Computed values

Calculations on the (100) surface plane of At1 F1 Ra1 (space group P4/nmm, No. 129) (thickness t = 9.6 Å) with GGA-PBEsol yield a γ_surf of 0.32 J/m2.

Calculations on a sheet of TiS2 with HSE06 hybrid DFT yield an EA of 5.49 eV.

With GGA-PBEsol, we obtain for Al1 K1 Se2 (space group C2/c, No. 15) an onset energy of strong light absorption (abs. coeff. 10/μm) of 3.699 eV, a reflectivity at 589 nm of 16.58 %, an index of refraction n for 589 nm light of 2.373, a k at 589 nm of 0.000, an index of refraction n for 193 nm light of 2.179 and a k at 193 nm of 1.928.

With r2SCAN meta-GGA, we obtain for the Se_{N} defect (site 2 of 3) in Hf3 N7 Zr4 (space group R3, No. 146) (substitution level 1/14) a N(E) within ~0.4 eV of EF of 0.336 states/eV per atom.

With HISS, we obtain for the (11-20) surface plane of Au1 Co1 O2 (space group R-3m, No. 166) (thickness t = 7.2 Å) a computed band gap of 1.03 eV.

Calculations on the Pt_{Pd} defect in Ca2 Cu1 Pd2 (space group C2/m, No. 12) (substitution level 1/12) with GGA-PBEsol (remark: doubtful: it relaxed to a cell whose proportions differ from the given one's by over 8%) yield a N(E) within ~0.4 eV of EF of 0.366 states/eV per atom.

With HSE06 hybrid DFT, we obtain for the (101) surface plane of Ag2 Sc1 Y3 (space group P4/mmm, No. 123) (thickness t = 13.6 Å) a vacuum work function of 3.41 eV.

Calculations on the (10-10) surface plane of Ag1 Al1 Se2 (space group R-3m, No. 166) (thickness t = 6.4 Å) with DFT-LDA (remark: doubtful: the gap is so narrow that the bands may be crossed or inverted) yield a computed minimum vertical band gap of 0.055 eV. In experiments on bulk Ag1 Al1 Se2 (I-42d), the band gap is 2.55 eV.

Calculations on the (11-20) surface plane of Au1 In1 Sb1 (space group P3m1, No. 156) (thickness t = 10.1 Å) with r2SCAN meta-GGA yield a N(E) within ~0.2 eV of EF of 0.489 states/eV per atom.

With GGA-PBEsol, we obtain for a film with its surfaces parallel to the (100) planes of Ag1 B1 S2 (≈13-Å-thick layer with the outermost S substituted by Se, indices in the ordered crystal's lattice basis) a mean nearest-neighbour distance of 1.992 Å, a vertical distance between the top and bottom atoms of 11.85 Å and a nearest-neighbor distance between a substituted site and the rest of the film of 1.923 Å.

With DFT-LDA, we obtain for a (010) film of La3RuSn (about 7 Å thick (on the ordered crystal's own axes)) a vacuum work function of 2.53 eV.

Calculations on a neutral Te vacancy (site 3 of 4) in WMo2VTe8 (space group Pmm2) (24-atom cell) with PBEsol+DMFT yield a maximum equal-time d-shell moment of 2.243 Bohr magnetons.